compound	space group	case	measured	functional	remark	result
Co4AgPd	P4/mmm	-	-	PET-OMat-S (machine-learned potential)	-	Voigt–Reuss–Hill shear modulus 64.80 GPa; Hill Young's modulus E_H 169.8 GPa; c11 251.9 GPa; c12 77.78 GPa; c13 122.2 GPa; c33 191.5 GPa
monoclinic SnGe4Si7	#8	-1% (010) biaxial strain	-	PBEsol	-	atomic volume 21.6 Å3/atom
tetragonal Zr5Cu3	#123	-	-	PBEsol	-	bulk modulus 120 GPa
BeCd3S2Te2	R3m	-	-	optB88-vdW	doubtful: the gap is so narrow that the bands may be crossed or inverted	theoretical E_g (direct) 0.033 eV
Nb2Se3	P21/m	+3% shear strain between [001] and [010]	-	MS-PBEl	-	average DOS within approximately ±0.2 eV of the Fermi level 0.469 states/eV per atom
Hf3Ta2WN6	P3m1	-3% uniaxial strain along [11-20]	-	r2SCAN	-	length of lattice vector a 3.003 Å; lattice parameter c 16.91 Å; density 14.95 g/cc; nearest-neighbor distance averaged over all atoms 2.179 Å; d_min(N–first shell) 2.146 Å; distance from nitrogen to the furthest atom in its first coordination sphere 2.361 Å
trigonal CsScMnI6	#149	-3% (0001) biaxial strain	-	MGGAC	-	maximum site-projected spin moment 4.493 μB
YCoGa5	P4/mmm	+2.25% biaxial strain in the (001) plane, other dimensions held	-	r2SCAN	-	average DOS within approximately ±0.2 eV of the Fermi level 0.270 states/eV per atom; strain energy E_s 10.70 meV per atom; average in-plane normal stress (+ tensile, − compressive) 4.547 GPa
tetragonal Bi4Sn3O12	#139	-	-	r2SCAN+D3(BJ)	-	density 8.880 g/cc; nearest-neighbor distance averaged over all atoms 2.113 Å; length of lattice vector a 3.927 Å; lattice parameter c 33.57 Å; mean first-shell distance at the Sn site 2.008 Å
trigonal CaSn2Te3	#164	-	-	B3LYP	-	lowest photon energy hν with α ≥ 10 μm⁻¹ 2.199 eV; spectral reflectance at 589 nm 42.47 %; index of refraction at 589 nm 4.718; extinction coefficient at 589 nm 0.333; index of refraction at 193 nm 0.871; extinction coefficient at 193 nm 1.918
hexagonal SrAu2	#191	-	-	vdW-DF	without LO-TO splitting	top zone-centre optical mode 113 cm⁻¹
monoclinic InGaAl3O8	#8	-	-	PBEsol	-	ΔE_f -2.38 eV per atom
monoclinic Fe2CoNiB4	#6	Pm configuration	-	TM	-	average DOS within approximately ±0.4 eV of the Fermi level 0.441 states/eV per atom; spin polarization near the Fermi level -3.70 %; maximum site-projected spin moment 1.080 μB
orthorhombic HfTiW2Si2	#38	-	-	MACE-MPA-0 (machine-learned potential)	-	ΔE_f -0.23 eV per atom
PbHg3SSe3	P3m1	-	-	TPSS	doubtful: it includes the strain energy of another functional's geometry	ΔE_f -0.19 eV per atom
monoclinic Sc3PS2	#15	-	-	PBEsol	-	ΔE_f -1.89 eV per atom
hexagonal Rh4Co5Ni	#187	uniaxial strain ∥ [11-20]: +2%	-	PBEsol	-	length of lattice vector a 2.587 Å; lattice parameter c 20.37 Å; density 10.62 g/cc; nearest-neighbor distance averaged over all atoms 2.477 Å; d_min(Ni–first shell) 2.435 Å; distance from nickel to the furthest atom in its first coordination sphere 2.639 Å
tetragonal Sb2CrO2S3	#139	ferromagnetic (101) planes stacked antiferromagnetically	-	r2SCAN	-	net spin moment 0.00 μB/atom
Sc2CuO4	I4/mmm	-	-	HSE06	-	average DOS within approximately ±0.2 eV of the Fermi level 0.068 states/eV per atom
monoclinic Ti2ZrMoSe8	#12	biaxially strained by +3% in the (100) plane, cell otherwise fixed	-	PBEsol+DMFT	-	long-time d-shell moment in the paramagnet (maximum over sites) 1.573 μB; max. d-shell μ_inst 2.281 μB
tetragonal Ba2IrCuO6	#87	-	-	PBEsol	-	ΔE_f -1.66 eV per atom
Ag2CuIn2	I4mm	-	-	AM05	-	average DOS within approximately ±0.2 eV of the Fermi level 0.277 states/eV per atom
Pd2CuSn	P4/mmm	-	-	RPA@r2SCAN	-	ΔE_f -0.44 eV per atom
layered LiTiS2	#164	-	volume 16.03 Å³/atom (diffraction)	PET-OMat-S (machine-learned potential)	-	atomic volume 15.9 Å3/atom
monoclinic FePd2Ni	#10	at 4 GPa	-	LDA	-	average DOS within approximately ±0.2 eV of the Fermi level 1.019 states/eV per atom; average electron speed at the Fermi level 2.927 10⁵ m/s; spin polarization near the Fermi level -68.56 %; maximum site-projected spin moment 2.937 μB
trigonal Ir3Si2	#164	-	-	vdW-DF3-opt1	-	average DOS within approximately ±0.2 eV of the Fermi level 0.208 states/eV per atom
rhombohedral Lu6MoO12	#148	uniaxial strain ∥ [0001]: -1%	unstrained Lu6MoO12 (R-3): a = 9.594, c = 9.127 Å (powder X-ray diffraction)	r2SCAN	-	length of lattice vector a 9.640 Å; lattice parameter c 9.045 Å; density 9.155 g/cc; nearest-neighbor distance averaged over all atoms 2.068 Å; d_min(Mo–first shell) 1.933 Å; distance from molybdenum to the furthest atom in its first coordination sphere 1.933 Å
tetragonal Ca2Sr2SiGe	#115	-	-	LDA	-	theoretical E_g (direct) 0.678 eV
tetragonal YSe2	#136	-	-	r2SCAN	-	theoretical bandgap energy 0.00 eV
monoclinic PbSi7C2	#8	-	-	rVV10	doubtful: it includes the strain energy of another functional's geometry	ΔE_f 0.36 eV per atom
tetragonal BaNiIrSi2	#119	-	-	PBEsol+DMFT	-	long-time d-shell moment in the paramagnet (maximum over sites) 0.083 μB; max. d-shell μ_inst 0.983 μB; QP mass enhancement 1.086
TeAs2	P-3m1	at 1 GPa	-	r2SCAN+D3(BJ)	-	length of lattice vector a 3.908 Å; lattice parameter c 16.41 Å; density 6.371 g/cc; nearest-neighbor distance averaged over all atoms 2.706 Å; d_min(Te–first shell) 2.784 Å; distance from tellurium to the furthest atom in its first coordination sphere 2.944 Å